First-principles data

Al2Ru (space group #139), neutral aluminum vacancy defect (Vac_Al), aluminum-rich, 27 atoms/cell
functional: PBE
remark: doubtful
ΔEf: 2.6 eV

CuPt-type In0.5Al0.5P(11-20) surface, 4.0 Å thick
functional: PBEsol+D3(BJ)
computed electronic band gap: 1.9 eV
measured: In0.5Al0.5P (zincblende random alloy, F-43m): smallest direct gap 2.6 eV (film, low-temperature optical absorption)

InTe, (110) film, about 11 Å thick, with Cd for the outermost In
functional: PBEsol
E_vac − EF: 4.1 eV

GeSb2SeTe3, neutral antisite tellurium on the selenium sublattice (Te_Se) in a sheet, 28-atom cell, chemical potentials of the pure elements
functional: PBEsol
ΔEf: 0.2 eV

Ni2ZrTiO6 (space group R3), Li substituting for Ni (site 1 of 2), 1 in 8
functional: PBE
remark: doubtful
substitution energy: -2.1 eV

RhCo (space group R-3m), (11-20) surface, 4.0 Å film
functional: CHGNet 0.3.0 (machine-learned potential)
E_surf: 1.9 J/m^2

MoSi3C4 (space group P3m1), (11-20) surface, 6.2 Å film
functional: PBE
electron affinity: 4.8 eV

GeSi3C3Sn (space group Cm), P substituting for Si (next to 2 C), 16.7% P
functional: LDA
DOS within ~0.4 eV of EF: 0.142 states/eV per atom

Ag6InSn (space group Pmm2), Mg substituting for In, 1 in 4
functional: PBE
substitution energy: -0.7 eV

SnSi2O6 (space group C222)
functional: MACE-MPA-0 (machine-learned potential)
average volume per atom: 16 Å³ per atom

MgO (space group Fm-3m), (001) surface, 12.6 Å film
functional: PBEsol
average nearest-neighbor distance: 2.099 Å
film thickness measured between the outermost atomic centers: 10.59 Å
shortest nearest-neighbor distance: 2.088 Å

CuMgO2(100) surface (space group #31), 9.9 Å thick
functional: PBEsol
E_surf: 1.1 J/m^2

CuAu-ordered Al0.5In0.5As (space group #115)
functional: PET-OMAD-S (machine-learned potential)
Debye temperature from elastic constants: 277.7 K

MoS4Zr (space group #51), neutral zirconium vacancy defect (Vac_Zr), cell size N_atoms = 24
functional: PBE+D3(BJ)
avg. 1NN radial relaxation around the defect (+ outward, − inward): -0.118 Å
maximum change in position of a host atom: 0.604 Å

NaH (space group Fm-3m)
functional: PBE+D3(BJ)
average volume per atom: 13 Å³ per atom
measured: volume 14.53 Å³/atom (diffraction)

InGaSe2, sheet
functional: PBE+D3(BJ)
remark: doubtful
ionization potential: 5.9 eV

ordered Mg0.2Cd0.6Zn0.2Te (space group #8)
functional: PBEsol
unit-cell parameter a: 14.98 Å
cell length b: 4.518 Å
c lattice constant: 11.09 Å

Li2TaNbO6 (space group Amm2), (010) surface, 9.8 Å film
functional: HSE06@PBE
computed lowest direct bandgap: 5.103 eV

ordered GaTe0.25Se0.5S0.25 (space group #156), neutral native gallium interstitial (Ga_i), cell size N_atoms = 32
functional: PBE+D3(BJ)
computed widest gap in the density of states around EF: 0.437 eV
computed E_LUMO − E_HOMO: 0.000 eV

Zr2SSe3 (space group Cm), sheet, 1 layer
functional: revTPSS
directional harmonic mean hole mass ⟨1/mh*⟩⁻¹: 0.195 m₀

Fe3Sn(0001) surface (space group #194), 6.4 Å thick
functional: PBEsol
E_surf: 1.7 J/m^2

ordered Ba0.25Sr0.25Ca0.5TiO3 (space group #139)
functional: rigid-ion Morse (force field)
average volume per atom: 12 Å³ per atom

FeCo2Sn3 (space group Pmma), Ge substituting for Sn (next to 2 Co and 4 Fe), 16.7% Ge
functional: PBEsol
DOS within ~0.4 eV of EF: 0.877 states/eV per atom
spin polarization ratio near the Fermi energy: -25.50 %
net spin magnetisation per cell: 3.05 Bohr magnetons
largest single-site spin moment (m_max): 1.613 Bohr magnetons

CNNaO (space group #160)
functional: PBEsol
computed lowest direct bandgap: 4.637 eV

Ni2GeSi (space group Pmc21), (010) surface, 16.9 Å film
functional: PBE
E_vac − EF: 4.4 eV

ordered GaAlSi0.75Ge0.25O5 (space group #1)
functional: PBE
formation enthalpy: -2.4 eV atom⁻¹

ordered Ti0.5Zr0.5SSe (space group #164), neutral oxygen interstitial (O_i), cell size N_atoms = 24
functional: r2SCAN+rVV10
DOS within ~0.4 eV of EF: 0.337 states/eV per atom

ordered Ta0.5Nb0.5N (space group #187), neutral nitrogen vacancy defect (Vac_N), 36-atom cell, chemical potentials of the pure elements
functional: r2SCAN
remark: doubtful: it includes the strain energy of another functional's geometry
ΔEf: 5.1 eV

Al2LaO6Y (space group #155), neutral oxygen vacancy defect (Vac_O) (6-fold site), 40-atom cell, chemical potentials of the pure elements
functional: SevenNet-l3i5 (machine-learned potential)
ΔEf: 7.2 eV

Ga4BAs5 (space group R3m)
functional: PBE
average volume per atom: 22 Å³ per atom

Bi5SbTe9 (space group Cm), sheet, 2 layers
functional: PBE+D3(BJ)
electron affinity: 4.4 eV

AlGa2In3N6 (space group #157), neutral antisite gallium on the indium sublattice (Ga_In), 36-atom cell, chemical potentials of the pure elements
functional: revTPSS
remark: doubtful: it includes the strain energy of another functional's geometry
ΔEf: -1.9 eV